Computed values

Co2SrGeP(1 0 0) in I4mm, 7.5 Å thick by DFT-r2SCAN -> calculated band gap 0.00 eV
CoMnTiGe(1 1 0) in F-43m, 6.1 Å thick by rev-vdW-DF2 -> net moment 0.45 μB/atom
ordered Cd0.4Hg0.4Zn0.2Se in Cm by Stillinger-Weber (force field) -> shear modulus (Hill average) 25.25 GPa, Young's modulus (Hill average) 65.72 GPa, highest zone-centre vibration of the computed cell 302.7 cm⁻¹, Poisson's ratio (Hill average) 0.302, longitudinal speed of sound in a polycrystal 3.634 km/s, transverse speed of sound in a polycrystal 1.937 km/s
M-type lutetium orthotantalate, Ni substituting for Ta, site fraction 1/4 by AM05 -> calculated widest gap near the Fermi level 1.942 eV, calculated gap between filled and empty levels 0.040 eV
ZnNi2V in P4/mmm by DFT-PBEsol -> density of states within about 0.4 eV of the Fermi level 0.704 states/eV per atom
barium boride (BaB6) in Pm-3m, (3 1 1) slab, 3.8 Å thick by HSE12s (remark: doubtful: the gap is so narrow that the bands may be crossed or inverted) -> calculated smallest direct gap 0.401 eV
AuNbTi(1 0 0) in P4/nmm, 8.3 Å thick by DFT (LDA) -> density of states within about 0.2 eV of the Fermi level 0.980 states/eV per atom
Al2PSb in Pmc21 by DFT-HSE06 -> calculated smallest direct gap 1.454 eV
epsilon-molybdic anhydride by evGW@r2SCAN -> calculated widest gap near the Fermi level 4.112 eV, calculated gap between filled and empty levels 4.112 eV; vs expt.: MoO3 (orthorhombic, Pnma): band gap 3.03 eV (powder, UV-vis diffuse reflectance)
In5NiMg in P4/mmm by PBEsol+DMFT -> largest lasting moment of a d shell in the paramagnet 0.050 μB, largest instantaneous moment of a d shell 0.947 μB
MgCa3Ge8O20 in Pm by DFT-HSE06 (remark: doubtful: it includes the strain energy of another functional's geometry) -> energy of mixing from CaGe2O5 and MgGe2O5 in the Pbam structure 4.467 meV/atom
ordered Ga0.125Al0.875P in P3m1, neutral Al-on-P antisite (site 3 of 8), cell size N_atoms = 48 by DFT-PBEsol (remark: doubtful) -> net spin moment of the cell 0.130 μB, largest spin moment on one atom 0.021 μB
Cu3Ga in Pm-3m by DFT-PBEsol -> volume 12.0 Å³/atom
copper cadmium germanium sulfide (Cu2CdGeS4) in I-42m by HSE12s -> calculated band gap 1.85 eV; vs expt.: Cu2CdGeS4 (orthorhombic wurtzite-like, Pmn21): band gap 2.05 eV (quoted from earlier experiment)
BSe in Fmm2, sheet, 2 layers by v2-sregTM (remark: doubtful: the result may owe much to the strain of another method's geometry) -> electron affinity 3.09 eV
Pd3Y4Ge in Pmm2, neutral H interstitial, cell size N_atoms = 32 by HISS -> density of states within about 0.4 eV of the Fermi level 0.487 states/eV per atom
IrCoLaGe2 in I-4m2, neutral La-on-Ir antisite, cell size N_atoms = 25 by DFT-r2SCAN -> mean outward shift of the defect site's first shell of neighbours 0.311 Å, largest shift of a host atom 0.353 Å
ScPd14Ag in P4/mmm, neutral Pd vacancy (site 2 of 5), 32-atom cell, from the pure elements by r2SCAN+D3(BJ) -> defect formation energy 1.21 eV
Nb2HfSe6 in C2/m by SG4 (remark: doubtful: it includes the strain energy of another functional's geometry) -> energy of formation -0.99 eV/atom
Ti3Au5 in P4/mmm, (110) surface, 7.2 Å film by DFT-HSE06 -> net moment 0.58 μB/atom
Sr3Pd3Si in P-1, neutral Si vacancy, 28-atom cell, from the pure elements by DFT-PBEsol -> defect formation energy 2.05 eV
vanadium(III) oxyfluoride (VOF) in P4_12_12 by PBEsol+DMFT -> largest lasting moment of a d shell in the paramagnet 1.975 μB, largest instantaneous moment of a d shell 2.151 μB
cinnabar (mercury(II) sulfide), Si substituting for Hg, site fraction 1/12 by HISS -> calculated gap between filled and empty levels 0.959 eV
Ga5Pd2Sr in Immm, Na substituting for Sr, site fraction 1/4 by DFT-PBEsol -> density of states within about 0.4 eV of the Fermi level 0.327 states/eV per atom
Ag2HgGeSSe3 in Cm, (010) surface, 4.1 Å film by PET-MAD-S 1.6+D3(BJ) (machine-learned potential) -> surface energy 0.52 J/m2
Au4La3Sr in P4/mmm by optB86b-vdW -> density of states within about 0.4 eV of the Fermi level 0.822 states/eV per atom
Ni5Co3Ru2 in P3m1, Pt substituting for Ni (site 4 of 5), with 20% platinum by DFT-PBEsol -> density of states within about 0.4 eV of the Fermi level 1.269 states/eV per atom, spin polarisation near the Fermi level -36.69 %, net spin moment of the cell 7.069 μB, largest spin moment on one atom 1.823 μB
Rb2PBr5, slab cut parallel to the (100) plane, with a thickness of about 12 Å, orientation given in the ordered crystal's own axes by DFT-r2SCAN -> ionization energy 5.92 eV
Mo3Ta2S5Se5 in Cm, 2D sheet, 1L by DFT-r2SCAN (remark: doubtful) -> work function 5.66 eV
Tl9Pd13 in P-3m1, neutral Pd vacancy defect (site 4 of 4), cell size N_atoms = 44 by HSEsol -> density of states within about 0.4 eV of the Fermi level 0.289 states/eV per atom
scheelite-type caesium pertechnetate(1 0 0) in I4_1/a, 9.0 Å thick by DFT-r2SCAN -> surface energy 0.22 J/m2
AlMnSi(1 1 0) in I4mm, 4.2 Å thick by optPBE-vdW -> work function 4.43 eV